DFT (r2SCAN) predicts that Sc4SnC2Sb (No. 187) has a lightness in the CIE L*a*b* color space of 78, an a* of 0.00, a b* of 8 and a CIELAB chroma of 8.
DFT (r2SCAN) gives Zr2V3Ge4 (No. 62) an elastic stiffness constant C44 of 111 GPa, an elastic stiffness constant C55 of 96.5 GPa and an elastic stiffness constant C66 of 102 GPa.
r²SCAN+rVV10 predicts that RbNa2Te2 (No. 11) has a Bader partial charge averaged over Rb sites of 0.79 e, a Bader partial charge averaged over Na sites of 0.82 e and a Bader partial charge averaged over Te sites of -1.22 e.
r²SCAN+rVV10 predicts that Eu(NO3)(OH)2 (No. 4) has an electron effective mass along [010] of 31 m_0.
DFT (r2SCAN) gives Na6ZnF8 (Fm-3m) an energy spacing of the two uppermost valence bands of 0.00 eV.
DFT (r2SCAN) gives RbGaH2 (Pnma) an E_hull of 0.0 meV per atom, a cohesive energy (E_coh) of 2.37 eV/atom and a ρ_calc of 3.29 g/cm³.
r²SCAN+rVV10 gives Sr2MgP2 (No. 36) a Bader partial charge averaged over Sr sites of 1.41 e, a Bader partial charge averaged over Mg sites of 1.57 e and a Bader partial charge averaged over P sites of -2.20 e.
r²SCAN+rVV10 predicts that C2H5N11O2 (No. 2) has a volume per atom of 10 Å³/atom. As measured, it has a volume of 10.44 Å³/atom (153 K, diffraction).
DFT (r2SCAN) gives CaMnOSe (No. 36) a heat of formation of -2.1 eV/atom.
DFT (r2SCAN) predicts that Ni2Pt8Cu (C2/m) has a volume per atom of 14 Å³/atom.
r²SCAN+rVV10 predicts that Ba2RhPt3Bi4 (No. 115) has an unscreened free-electron (Drude) plasma energy of 3.90 eV, a lowest bare plasma energy over all polarisations of 1.91 eV, an energy of the lowest-lying plasmon of 11.03 eV, a −Re(ε)/Im(ε) at a wavelength of 633 nm of 0.05, a total solar absorptance of an opaque surface of 46 % and a fraction of daylight transmitted by a 10-nm-thick film of 39 %.
DFT (r2SCAN) predicts that Cr2MnFeN (P4/mmm) has a heat of formation of -0.2 eV/atom.
r²SCAN shifted to the HSE06 gap predicts that PdF2 (No. 152) has a refractive index n (λ → ∞) of 1.94, an electronic dielectric constant of 3.75, a refractive index at 589 nm of 2.06, a static electronic birefringence of 0.223, a 589 nm birefringence of 0.261 and an Abbe number of 7.8.
DFT (r2SCAN) gives Pd3RhTe2 (Ibam) a 5p-projected electron count per Te site in the occupied bands of 4.0 and an occupied Te 5p band centre relative to EF of -4.87 eV.
r²SCAN shifted to the HSE06 gap gives Na2Hf(BO3)2 (No. 148) a threshold energy for direct absorption of 1 per micrometer of 7.16 eV, a calculated excess of the optical onset over the energy gap of 0.51 eV, a threshold energy for direct absorption of 10 per micrometer of 7.45 eV, a direct contribution to the absorption coefficient at 589 nm of 0.00 per μm and an ideal solar cell efficiency η (thickness L = 0.5 μm, direct absorption) of 0.0 %.
r²SCAN+rVV10 shifted to the HSE06 gap predicts that C10H22O2Sn (No. 2) has a threshold energy for direct absorption of 1 per micrometer of 4.74 eV, a calculated excess of the optical onset over the energy gap of 0.33 eV, a threshold energy for direct absorption of 10 per micrometer of 4.78 eV, a direct contribution to the absorption coefficient at 589 nm of 0.00 per μm and an ideal solar cell efficiency η (thickness L = 0.5 μm, direct absorption) of 0.0 %.
DFT (r2SCAN) gives Fe2Co (No. 65) a heat of formation of -0.2 eV/atom.
DFT (r2SCAN) predicts that Cs2WO4 (Pnma) has an elastic stiffness constant C11 of 43.4 GPa, an elastic stiffness constant C12 of 12.8 GPa, an elastic stiffness constant C13 of 14.6 GPa, an elastic stiffness constant C22 of 29.2 GPa, an elastic stiffness constant C23 of 16.4 GPa and an elastic stiffness constant C33 of 35.0 GPa.
r²SCAN+rVV10 gives CsAcVS4 (No. 11) an E_hull of 48 meV per atom, a cohesive energy (E_coh) of 4.85 eV/atom, a ρ_calc of 4.29 g/cm³ and a formation enthalpy with spin-orbit coupling of -1.729 eV/atom.
DFT (r2SCAN) predicts that LaPdAuSi2 (No. 119) has an average interband contribution to Im(ε) in the 800–2500 nm range of 20.
DFT (r2SCAN) gives ordered Mn3Ga0.5Al0.5 (No. 123) a net magnetic moment μ of 0.0 μB per atom.
DFT (r2SCAN) gives CoNi9Ge2 (No. 123) a heat of formation of -0.1 eV/atom.
DFT (r2SCAN) predicts that NiRhZn (No. 164) has a plasma frequency of 3.99 eV, a Fermi-surface rms average of vF of 4.33 ×10⁵ m/s, a figure of merit ρ0λ of 18.0 ×10⁻¹⁶ Ω m², a min. plasma freq. of 3.82 eV, a maximum plasma frequency of 4.32 eV and a ρ × λ (best axis) of 18.0 ×10⁻¹⁶ Ω m².
r²SCAN+rVV10 gives LaSn2Se4 (Cmcm) a reflectivity (450 nm) of 42 %, a reflectivity (550 nm) of 44 %, a reflectivity (633 nm) of 40 % and a reflectivity (650 nm) of 39 %.